Computed values

We ran GGA-PBEsol on rhombohedral strontium nitride Sr2N (R-3m) and found that its density of electronic states g(E) within roughly 0.4 eV on either side of the Fermi level is 0.338 states/eV per atom.
When Cu2Sb-type MnAlGe (P4/nmm) is calculated with GGA-PBEsol, the length of lattice vector a is 3.848 angstrom, the lattice constant c is 5.829 angstrom, the volumetric mass density is 5.948 g/cm³, the mean NN distance is 2.506 angstrom and the Ge–neighbour distance averaged over the 9 closest atoms is 2.601 angstrom. Experimentally, it has a = 3.914 Å and a density of 5.65 g/cm³ (tetragonal).
When monoclinic Ni2Pd2SiGe3 (Pm) (superlattice with 1/1 periodicity) is calculated with SCAN (remark: doubtful: it includes the strain energy of another functional's geometry), the enthalpy of formation is -0.45 eV atom⁻¹.
We ran PBE+D3(BJ) on a sheet of TiSSe (two layers, turned 180°, S over Se) and found that its length of lattice vector a is 3.423 angstrom, its mean NN distance is 2.453 angstrom, its distance between the outermost atomic planes is 9.325 angstrom and its centre-to-centre interlayer spacing is 6.328 angstrom.
When orthorhombic GeS2 (Ibam) is calculated with r2SCAN+D3(BJ), the volumetric mass density is 2.930 g/cm³, the mean NN distance is 2.227 angstrom, the length of lattice vector a is 5.939 angstrom, the b lattice parameter is 8.915 angstrom, the lattice constant c is 5.855 angstrom and the Ge–neighbour distance averaged over the 4 closest atoms is 2.227 angstrom. Experiment gives GeS2 (orthorhombic, Fdd2) a density of 3.01 g/cm³.
When a sheet of InS (two layers, parallel, S over S) is calculated with MS2, the electron affinity (EA) is 4.51 eV.
When monoclinic Rb2Li2SeS (P21/m) (superlattice with 2/2 periodicity) is calculated with GGA-PBEsol, the mean atomic volume is 24.4 Å³/atom.
When orthorhombic rubidium copper sulfide RbCuS2 (Cmcm) is calculated with GGA-PBEsol, the effective mass of electrons is 0.73 m_0.